Co4Al3C2 (P4/mmm)
functional: DFT (PBE)
heat of formation: -0.01 eV atom⁻¹

Fe$_5$Co$_3$Ni$_2$ (Cmmm)
functional: DFT (PBEsol)
heat of formation: 0.02 eV atom⁻¹

Ti$_2$N$_2$O (Cmc2$_1$), ε_[100] = +2%, uniaxial
functional: HSE03
computed E$_g$^dir: 3.062 eV

Ca$_2$GeCrO$_5$ (Cm)
functional: PBE+U
heat of formation: -2.64 eV atom⁻¹

alpha-PbO (P4/nmm), -0.5% biaxial strain in the (001) plane
functional: HSE06 hybrid DFT
computed E$_g$^dir: 3.190 eV
experiment: unstrained PbO (P4/nmm): smallest direct gap 2.84 eV (300 K, optical absorption)

S (P3221)
functional: GW (G₀W₀@PBE)
computed E$_g$^dir: 3.463 eV

MoTe$_2$, free-standing 2D crystal
functional: DFT (PBE)
remark: without LO-TO splitting
highest phonon wavenumber at q = 0 (without LO–TO splitting): 278 1/cm

WN (P63/mmc)
functional: DFT (PBE)
volume per atom: 10.1 Å³/atom
experiment: WN (P-6m2): volume 10.23 Å³/atom (diffraction)

TaNbV$_2$O$_{10}$ (Amm2), (001) in-plane biaxial strain of +3%
functional: LDA+U
electron effective mass: 1.20 m0

ZrPCl (P-4m2), at 1 GPa
functional: TPSS
electron effective mass: 0.24 m0

Ag (Im-3m)
functional: DFT (PBE)
remark: doubtful
electronic DOS in a window of about ±0.2 eV centered on the Fermi energy: 0.288 states/eV per atom
energy relative to fcc: 38.95 meV atom⁻¹

CsAlSeTe (Fmmm), ε_[010] = +3%, uniaxial
functional: DFT (PBE)
strain energy per atom: 1.420 meV atom⁻¹
σ$_{uniaxial}$ (tensile > 0): 0.425 GPa

Y$_3$InN$_4$ (R$\bar{3}$m)
functional: MACE-MPA-0 (machine-learned potential)
minimum optical phonon frequency ω$_{min}$ at the Γ point (imaginary modes negative): 72.11 1/cm

TiC$_2$O$_6$ (C2)
functional: MS2
remark: doubtful
electron effective mass: 4.13 m0

GeSc$_2$SeTe$_3$ (Imm2), at 0.5 GPa
functional: DFT (PBE)
remark: doubtful: the gap is so narrow that the bands may be inverted
electron effective mass: 0.36 m0

In$_2$GaAlSb$_4$ (Pm), (100) in-plane biaxial strain of -0.8%
functional: PET-OMAD-S (machine-learned potential)
volume per atom: 31.3 Å³/atom

yavapaiite-type BaSnP$_2$O$_8$, +2.4% [001] uniaxial strain, lateral dimensions fixed
functional: DFT (PBEsol)
avg. NN distance r$_{NN}$: 1.686 Å
minimum distance from Sn to its nearest neighbors: 2.007 Å
distance from Sn to its farthest first-shell neighbor: 2.073 Å

Ge2BiAlS5 (P3m1)
functional: DFT-LDA
computed band gap: 0.42 eV

FeNbAs2Cl2 (P-6m2), +2% biaxial strain in the (0001) plane
functional: PBE+D3(BJ)
strain perpendicular to the (0001) plane: -2.817 %

K$_2$ZnO$_2$ (Immm)
functional: AM05
heat of formation: -1.21 eV atom⁻¹

GeSi$_5$ (Imm2), sheared by +1.2% between the [100] and [001] axes
functional: DFT (PBEsol)
computed band gap: 0.39 eV

wurtzite SiGe (P6$_3$mc), ε_[11$\bar{2}$0] = -2.4%, uniaxial
functional: DFT (PBEsol)
mean lateral strain ε$_{lat}$: 0.437 %

pyrite-type PtAs$_2$
functional: PET-OMat-S (machine-learned potential)
volume per atom: 18.6 Å³/atom
experiment: volume 17.70 Å³/atom (diffraction)

NiSi2 (Fm-3m), +1.2% uniaxial strain along [001]
functional: GFN1-xTB (tight binding)
minimum optical phonon frequency ω$_{min}$ at the Γ point (imaginary modes negative): 167.6 1/cm

SnGeS$_2$ (P4/mmm)
functional: DFT (PBE)
theoretical density: 4.679 g/cm3
avg. NN distance r$_{NN}$: 2.828 Å
lattice parameter a: 4.003 Å
lattice constant c: 5.657 Å
average of the 6 shortest interatomic distances from the S site: 2.830 Å

Cu2NiIn (F-43m)
functional: WC
volume per atom: 13.3 Å³/atom

Ge$_2$BiSbS$_5$ (Cm)
functional: PET-OMat-S (machine-learned potential)
minimum optical phonon frequency ω$_{min}$ at the Γ point (imaginary modes negative): -110.8 1/cm

HfTiTaN$_3$ (P$\bar{3}$m1), ordering with P$\bar{3}$m1 symmetry, 33% of pairs unlike
functional: MACE-MPA-0 (machine-learned potential)
volume per atom: 10.7 Å³/atom

La2AlLuO6 (Pm)
functional: DFT (PBE)
heat of formation: -3.35 eV atom⁻¹

lime (CaO)
functional: DFT (PBE)
volume per atom: 14.2 Å³/atom
experiment: volume 13.95 Å³/atom (298 K, diffraction)

Ru$_4$RhCo$_3$ (Pmm2), (001) in-plane biaxial strain of +2%
functional: DFT (PBEsol)
electronic DOS in a window of about ±0.2 eV centered on the Fermi energy: 1.206 states/eV per atom
spin polarization P close to the Fermi level: -0.55 %
maximum local spin moment: 1.154 μB
mean biaxial stress (tension positive): 10.35 GPa

brookite TiO$_2$, -3% [001] uniaxial strain, lateral dimensions fixed
functional: DFT (PBE)
electron effective mass: 1.49 m0
experiment: unstrained TiO2 (anatase, I41/amd): electron mass 1 m_e (single crystal)